First-principles data

crystal	symmetry	case	measured	theory	volume [Å³/atom]
Zr₂FeAu₃	R3̄m	-	-	EAM (force field)	18.1
rutile GeO2	P42/mnm	+3% biaxial strain in the (001) plane	unstrained GeO2 (P42/mnm): volume = 9.26 Å³/atom (diffraction)	DFT-PBE	10.2
TiCu	P-6m2	-	TiCu (P4/mmm): volume = 14.08 Å³/atom (diffraction)	DFT-PBEsol	13.8
Ca₂PI	R3̄m	+1.2% uniaxial strain along [11-20]	unstrained Ca2PI (R-3m): volume = 29.75 Å³/atom (diffraction)	CHGNet 0.3.0 (machine-learned potential)	30.3
ordered Sn₀.₁Si₀.₄Ge₀.₅	I4̄m2	-1.5% biaxial strain in the (001) plane	-	DFT-PBE	22.9
HfTaTi₂O₈	Pmmm	-1% biaxial strain in the (001) plane	-	CHGNet 0.3.0 (machine-learned potential)	11.5
alpha-lithium metaaluminate	R3̄m	+0.5% uniaxial strain along [0001]	unstrained LiAlO2 (P41212): volume = 10.52 Å³/atom (diffraction)	PET-OMat-S (machine-learned potential)	8.3
CdCrF₄	I4/mcm	-	-	DFT-PBE	13.4
β-brass (CuZn)	Pm3̄m	-	volume = 12.77 Å³/atom (diffraction)	DFT-PBE	13.1
MoSiC₂	R3m	-	-	PET-MAD-S 1.6 (machine-learned potential)	11.5
Zr₂PbSiO₈	I4̄m2	-	-	DFT-PBEsol	12.4
cesium silver indium chloride double perovskite	-	+4.5% biaxial strain in the (001) plane	unstrained Cs2AgInCl6 (Fm-3m): volume = 28.68 Å³/atom (213 K, diffraction)	DFT-PBE	32.1
ScLaBiFeO6	R3	+0.8% biaxial strain in the (0001) plane	-	SevenNet-l3i5+D3(BJ) (machine-learned potential)	13.0
LiBaScTeO6	F-43m	-	-	DFT (r2SCAN)	12.0
ordered PbTe₀.₅S₀.₅	Fmmm	at 4 GPa	-	PET-OMat-S (machine-learned potential)	27.2
Hf₃P₂Se₂S	Amm2	at 3 GPa	-	PET-OMat-S (machine-learned potential)	19.9
PbSnHfRuO₆	F4̄3m	-	-	DFT-PBEsol	12.8
CdHg₂Te₃	Imm2	-2% biaxial strain in the (010) plane	-	Stillinger-Weber (force field)	33.1
CoPdNiSi₆	Imm2	-0.8% uniaxial strain along [010]	-	DFT-PBEsol	13.6
Co₄NiSi₁₀	Immm	-	-	SevenNet-0 (machine-learned potential)	12.9
Ti₂InC MAX phase	-	at 9 GPa	-	PW91	14.3
In₂Ga₃N₂As₃	Imm2	+0.5% uniaxial strain along [100]	-	DFT-PBE	20.3
Ag2Cu3InSn2	Pm	at 4.5 GPa	-	DFT (r2SCAN)	17.2
ordered Sn₀.₅Si₀.₅O₂	Pnc2	-	-	rigid-ion Morse (force field)	10.5